Calculated properties

Within PET-MAD-S 1.6 (machine-learned potential), the neutral V$_\text{N}$ defect in titanium mononitride (N-rich case, periodic cell with 32 atoms) is found to have a defect formation enthalpy ΔH$_{f}$ of 2.6 eV.
the C1 La1 Li3 Se1(11$\bar{2}$0) surface (P3m1) (film thickness 8.1 Å) was studied in AM05, where its IP equals 2.9 eV.
B2 C1 Si1 Zn1 (Pmn2$_{1}$) was studied in DFT (LDA), where its mean density of states in a window of roughly ±0.4 eV centred on E$_{F}$ equals 0.128 states/eV per atom.
Within DFT-PBEsol, the P$_\text{O}$ defect (site 2 of 5) in La5 O9 Y1 (R3) (substituted fraction x = 1/18) is found to have a total magnetization of the cell of 1 μB and a maximum site-projected spin moment of 0.491 μB.
the Ca3 Cd1 O4(110) surface (P4/mmm) (film thickness 9.5 Å) was studied in DFT-PBE, where its calculated minimum direct band gap equals 2.307 eV.
Experimentally, WS2 (R3m) has an ionisation energy of 5.74 eV (film, 1 layer). A 2D form of tungsten disulphide (P6$_{3}$/mmc) (1L) was studied in rev-vdW-DF2, where its IP equals 5.8 eV.
The (11-20) surface of MnFeNi (P3m1) (3.7 Å film) was studied in MEAM (force field), where its surface energy equals 1.9 J m-2.
Experimentally, undoped ZnIn2S4 (spinel, Fd-3m) has a band gap of 2.4 eV (80 K, photoluminescence and resonant Raman). The neutral V$_\text{S}$ defect in cubic indium zinc sulfide (28 atoms/cell) was studied in HSE06@PBE, where its calculated width of the largest electronic gap close to E$_{F}$ equals 1.344 eV and its calculated energy gap between occupied and unoccupied states equals 1.344 eV.
Within DFT-PBEsol, the Co2 Ru1 Si3 V3(100) surface (Imm2) (film thickness 5.8 Å) is found to have a surface energy of 2.1 J m-2.
Within revPBE, the Ir1 Mo1 O5(010) surface (Amm2) (film thickness 7.9 Å) (remark: doubtful: it includes the strain energy of another functional's geometry) is found to have a surface energy of 0.4 J m-2.
When Si2N2O (Cmc21) is measured, the formation enthalpy is -888 kJ/mol, or -1.84 eV/atom (powder, 298.15 K, Knudsen-cell mass spectrometry). Within DFT (LDA), Si2N2O (Cmc21) is found to have an E$_{f}$ of -2.0 eV per atom.
the Si6 Ti2 W1(001) surface (C2/m) (film thickness 9.1 Å) was studied in DFT-PBEsol, where its calculated energy gap equals 0.0 eV.
Experimentally, InSb (F-43m) has a formation enthalpy of -31.13 kJ/mol, or -0.1613 eV/atom (298 K). Within MACE-MPA-0+D3(BJ) (machine-learned potential), indium(III) antimonide is found to have an E$_{f}$ of 0.0 eV per atom.
The As$_\text{Te}$ defect (site 8 of 8) in Mo2 Sn1 Te8 W1 (Pm) (substituted fraction x = 1/16) was studied in r2SCAN+D3(BJ), where its cell parameter a equals 6.314 angstrom, its unit-cell edge length b equals 3.543 angstrom, its unit cell dimension c equals 14.16 angstrom, its average nearest-neighbor distance at the 3-coordinate dopant site equals 2.570 angstrom and its relative change in volume per atom equals -1.607 %.
In experiments on Ti (P63/mmc), the work function is 4.1 eV (photoelectric). the α-titanium(10$\bar{1}$0) surface (P6$_{3}$/mmc) (film thickness 10.1 Å) was studied in DFT-PBEsol, where its work function φ equals 3.9 eV.
When Cs3Sb2Br9 (P-3m1) is measured, the optical gap is 2.3 eV (trigonal). trigonal caesium antimony bromide (P$\bar{3}$m1) was studied in hybrid DFT (HSE06), where its calculated width of the largest electronic gap close to E$_{F}$ equals 2.594 eV and its calculated energy gap between occupied and unoccupied states equals 2.594 eV.